Simulation summary

ZrCoGa2 (Cmcm); MACE-MPA-0 (machine-learned potential); volume: 15.4 Å³/atom
Se2F (P1, no. 1), chlorine substitutional on selenium (site 4 of 4), 6.25% Cl; HSE06+D3(BJ); computed widest gap near the Fermi level: 0.961 eV; computed gap between filled and empty levels: 0.787 eV; net spin moment of the cell: 1 μB; largest spin moment on one atom: 0.451 μB
Zr2VSi2 (P4/mbm, no. 127), (100) face, 13.3 Å film; SOGGA; net magnetic moment: 0.23 μB/atom
ZrCo4Cu (F-43m, no. 216); optB86b-vdW; density of states within about 0.4 eV of the Fermi level: 1.242 states/eV per atom; spin polarisation near the Fermi level: -57.93 %; largest spin moment on one atom: 1.189 μB
HfBi2Sb (Cmc2_1, no. 36); DFT-r2SCAN; density: 11.11 g/cm³; mean distance to the nearest neighbour: 3.031 Å; lattice constant a: 4.086 Å; lattice constant b: 10.75 Å; lattice constant c: 9.774 Å; mean distance from Bi to its 3 nearest neighbours: 3.091 Å
SrLaRu2Ge2 (P4mm); DFT-HSE06; density of states within about 0.4 eV of the Fermi level: 0.512 states/eV per atom
AuCuIn (I4/mmm, no. 139), (001) face, 6.8 Å film; vdW-DF-cx; work function: 4.23 eV
InAl4N5 (Imm2, no. 44), neutral nitrogen-site vacancy (next to 2 Al and 2 In), 50-atom cell; DFT-HSE06; computed widest gap near the Fermi level: 2.420 eV; computed gap between filled and empty levels: 1.112 eV; net spin moment of the cell: 1 μB; largest spin moment on one atom: 0.043 μB; vs experimental value: Al0.8In0.2N (alloy, P63mc): band gap 4.44 eV (film, in the basal plane, 300 K, spectroscopic ellipsometry)
MgIr4NiGa2 (P4/mmm, no. 123), neutral gallium-site vacancy (site 2 of 2), 32-atom cell; DFT-r2SCAN; density of states within about 0.4 eV of the Fermi level: 0.451 states/eV per atom; spin polarisation near the Fermi level: 6.20 %; net spin moment of the cell: 7.682 μB; largest spin moment on one atom: 1.113 μB
Ni3Ga2Al (P-3m1, no. 164), (11-20) face, 8.1 Å film; HSEsol (remark: doubtful: it includes the strain energy of another functional's geometry); surface energy: 1.64 J/m2
Sc5ZrIn4 (P4/mmm, no. 123), (110) face, 4.6 Å film; SevenNet-l3i5 (machine-learned potential); surface energy: 0.74 J/m2
Ti4Nb3Pt2 (P-3m1, no. 164), neutral hydrogen at an interstitial site, 36-atom cell, from the pure elements; DFT-PBEsol; formation energy: -0.35 eV